BiCaBS₄ [C2/m], sheet, 2 layers thick by LDA → cleaving energy 0.3 J/m^2
Ni₃CoZr₂Si₄ [P4̄m2], neutral missing nickel atom (v(Ni)) (4-fold site), relative to the pure elements, supercell of 40 atoms by MACE-MPA-0 (machine-learned potential) → defect formation enthalpy ΔH_f 1.9 eV
AlSb [F-43m], Na substituting for Al, 1 in 16 by r2SCAN → substitution energy E_sub 1.8 eV
U₂N₂Te [I4/mmm], sulfur replacing nitrogen (S(N)), 1 in every 10 substituted by r2SCAN → density of states N(E) averaged over approximately E_F ± 0.4 eV 0.683 states/eV per atom, spin polarization near E_F 99.60 %, cell spin magnetic moment 21 Bohr magnetons, largest atomic spin magnetic moment 2.154 Bohr magnetons
SnPt2S4Se2 [P3m1], Sb substituting for Sn, 1 in 4 by HSE06+D3(BJ) → computed E_LUMO − E_HOMO 0.000 eV
Ca2PtO4 [Pbam], N substituting for O (next to 2 Pt), 1 in 16 by r2SCAN0 → computed widest gap in the density of states around E_F 3.554 eV, computed E_LUMO − E_HOMO 3.554 eV, cell spin magnetic moment 1 Bohr magnetons, largest atomic spin magnetic moment 0.690 Bohr magnetons
TiHf₂C₃ [P3̄m1], silicon replacing carbon (Si(C)) (site 3 of 4), 1 in every 24 substituted by MS-PBEl → density of states N(E) averaged over approximately E_F ± 0.4 eV 0.160 states/eV per atom
Bi₃Ga₃Sc₁₀ [P6̄2m], neutral missing bismuth atom (v(Bi)), relative to the pure elements, supercell of 32 atoms by SevenNet-0 (machine-learned potential) → defect formation enthalpy ΔH_f 2.4 eV
Zr4GeC2As [P-6m2], (11-20) surface, 8.4 Å film by HSE03 → computed band gap E_g 0.0 eV
VInCsCl₆(112̄0) [P312], 6.5-Å-thick slab by HISS (remark: not the ground state) → computed band gap E_g 3.4 eV
beta-Co(111), 8.0-Å-thick slab by PBEsol → average nearest-neighbor distance ⟨d_NN⟩ 2.391 angstrom, film thickness (nucleus to nucleus) 5.917 angstrom, minimum distance between any two atoms 2.391 angstrom
CuLa₃SiS₇ [P6₃], bismuth replacing sulfur (Bi(S)) (site 2 of 3), 1 in every 14 substituted by PBEsol → substitution energy E_sub 4.2 eV
ZnSrSi [P6₃/mmc] by HSE06 (remark: doubtful: it includes the strain energy of another functional's geometry) → formation energy -0.5 eV per atom
Mo₄VTi₇Zr₄ [C2/m], pair in the far arrangement by HISS (remark: doubtful: it includes the strain energy of another functional's geometry) → pairwise interaction energy ΔE_int (positive = repulsive) -0.072 eV
InSb₂S₄Cl [C2/m] by SevenNet-0+D3(BJ) (machine-learned potential) → V/N 23 Å³ per atom; vs measured: volume 24.32 Å³/atom (293 K, diffraction)
FeSc₂C₂(001) [C2/m], 10.8-Å-thick slab by PBEsol → surface energy per unit area 2.3 J/m^2
K2H6CoP2O8 [C2/m], S substituting for O (2-fold site), 1 in 16 by PBEsol (remark: doubtful) → computed widest gap in the density of states around E_F 1.064 eV
AlNaSe₂ [I4/mcm] by SevenNet-l3i5 (machine-learned potential) → formation energy -1.0 eV per atom
Al₂Ga₆N₅P₃ [Cm], arsenic replacing phosphorus (As(P)) (site 3 of 3), 1 in every 6 substituted by r2SCAN → substitution energy E_sub 0.7 eV
PdSr₂(001) [Pnma], 14.5-Å-thick slab by LDA → density of states N(E) averaged over approximately E_F ± 0.4 eV 0.509 states/eV per atom
CuAs₇PS₇Br [P2₁/c] by HSE12 → computed widest gap in the density of states around E_F 2.933 eV, computed E_LUMO − E_HOMO 2.933 eV
CuGe3As4 [Pmn21] by PET-OMat-S (machine-learned potential) → B_0 56 GPa
InPdHf(101̄0) [P6̄2m], 19.7-Å-thick slab by PBEsol → work function 4.3 eV
HfBe₂ [P6/mmm], titanium replacing hafnium (Ti(Hf)), 1 in every 12 substituted by r2SCAN+SOC → density of states N(E) averaged over approximately E_F ± 0.4 eV 0.522 states/eV per atom
Ga₂BaGe₂(100) [I4/mmm], 17.8-Å-thick slab by r2SCAN → average nearest-neighbor distance ⟨d_NN⟩ 2.744 angstrom, film thickness (nucleus to nucleus) 15.79 angstrom, minimum distance between any two atoms 2.503 angstrom
AlZn₄Pd₅(110) [P4/mmm], 8.6-Å-thick slab by HISS (remark: doubtful) → density of states N(E) averaged over approximately E_F ± 0.2 eV 0.238 states/eV per atom
YNbO4 [P2/c] by LDA (remark: doubtful: it includes the strain energy of another functional's geometry) → formation energy -3.7 eV per atom
AlAuTe₂ [I4̄2d] by HSE06 → computed band gap E_g 1.1 eV
Zr2PdNiCu2In2 [P-4m2], Co substituting for Ni, 1 in 4 by PBEsol → substitution energy E_sub 0.5 eV
RuLa₂Ca [C2/m] by rev-vdW-DF2 (remark: doubtful: it includes the strain energy of another functional's geometry) → formation energy -0.1 eV per atom
VSiSb [P4/nmm], Zr substituting for V, 1 in 8 by PBEsol → substitution energy E_sub -0.4 eV
CaCuAl [I4/mmm], neutral Al interstitial, 30-atom cell by r2SCAN+rVV10 → density of states N(E) averaged over approximately E_F ± 0.4 eV 0.336 states/eV per atom